{"formula": "orthorhombic BCo2Mn", "sg": "Pnma, #62", "xc": "MACE-MPA-0 (machine-learned potential)", "E_f [eV per atom]": -0.24}
{"formula": "monoclinic Ga5InN3Sb3", "sg": "Cm, #8", "xc": "GGA-PBEsol", "E_f [eV per atom]": -0.06}
{"formula": "orthorhombic Ni9PdPt2", "sg": "Cmmm, #65", "xc": "PET-OMat-S (machine-learned potential)", "E_f [eV per atom]": -0.04}
{"formula": "rhombohedral As3F3Ni2Ti2", "sg": "R3, #146", "xc": "GGA-PBEsol", "remark": "doubtful: it includes the strain energy of another functional's geometry", "E_f [eV per atom]": -1.15}
{"formula": "rhombohedral ordered Al0.25In0.75P0.25Sb0.75", "sg": "R3m, #160", "xc": "GGA-PBEsol", "E_f [eV per atom]": -0.10}
{"formula": "tetragonal Cu3Se2", "sg": "P4mm, #99", "expt.": "Cu3Se2 (P-421m): formation enthalpy = -94.6 kJ/mol (powder, 298.15 K, EMF)", "xc": "rSCAN", "remark": "doubtful: it includes the strain energy of another functional's geometry", "E_f [eV per atom]": -0.13}
{"formula": "CaCdHg6S8", "sg": "P-42m", "xc": "r²SCAN", "remark": "doubtful", "E_f [eV per atom]": -0.50}
{"formula": "SrPbNb2O6", "sg": "I-42m", "xc": "RPBE", "remark": "doubtful: it includes the strain energy of another functional's geometry", "E_f [eV per atom]": -2.23}
{"formula": "orthorhombic ordered Cd0.5Zn0.5Hf2O5", "sg": "Amm2, #38", "xc": "r²SCAN", "E_f [eV per atom]": -3.24}
{"formula": "hexagonal ordered W0.5Mo0.5Se2", "sg": "P-6m2, #187", "xc": "rev-vdW-DF2", "E_f [eV per atom]": -0.62}
{"formula": "hexagonal HfMoN2", "sg": "P-6m2, #187", "xc": "PET-OMat-S (machine-learned potential)", "E_f [eV per atom]": -0.96}
{"formula": "PdIn3", "sg": "Pm-3m", "xc": "LAK", "E_f [eV per atom]": -0.11}
{"formula": "NbW2Mo3C6", "sg": "P3m1", "xc": "MACE-MPA-0 (machine-learned potential)", "E_f [eV per atom]": -0.12}
{"formula": "trigonal As2MgSn", "sg": "P3m1, #156", "xc": "PBEsol+D3", "E_f [eV per atom]": -0.22}
{"formula": "monoclinic GeO7SiY2", "sg": "C2/m, #12", "case": "C2/m ordering, 100% unlike pairs", "xc": "SevenNet-l3i5+D3(BJ) (machine-learned potential)", "E_f [eV per atom]": -2.97}
{"formula": "tetragonal ordered Ca0.5Sr0.5TiO3", "sg": "P4mm, #99", "xc": "SevenNet-l3i5 (machine-learned potential)", "E_f [eV per atom]": -3.12}
{"formula": "cubic ordered Ba0.5Sr0.5Hf0.5Ti0.5O3", "sg": "F-43m, #216", "xc": "MACE-MPA-0+D3(BJ) (machine-learned potential)", "E_f [eV per atom]": -3.48}
{"formula": "hexagonal ordered W0.5Mo0.5PI", "sg": "P-6m2, #187", "xc": "rev-vdW-DF2", "E_f [eV per atom]": 0.07}
{"formula": "monoclinic EuF7Nb", "sg": "P21/m, #11", "xc": "PBE+U", "E_f [eV per atom]": -3.69}
{"formula": "tetragonal Mg2P2Pb", "sg": "P-4m2, #115", "xc": "GGA-PBE", "E_f [eV per atom]": -0.27}
{"formula": "LaAlSi", "sg": "I41md", "xc": "MACE-MPA-0 (machine-learned potential)", "E_f [eV per atom]": -0.68}
{"formula": "hexagonal AgLaLi", "sg": "P-6m2, #187", "xc": "GGA-PBE", "E_f [eV per atom]": -0.15}
{"formula": "Hf2SnSiO8", "sg": "I-4m2", "xc": "r2SCAN+D3(BJ)-ATM", "E_f [eV per atom]": -3.00}
{"formula": "monoclinic CoNi2Ru", "sg": "C2/m, #12", "xc": "GGA-PBEsol", "E_f [eV per atom]": 0.13}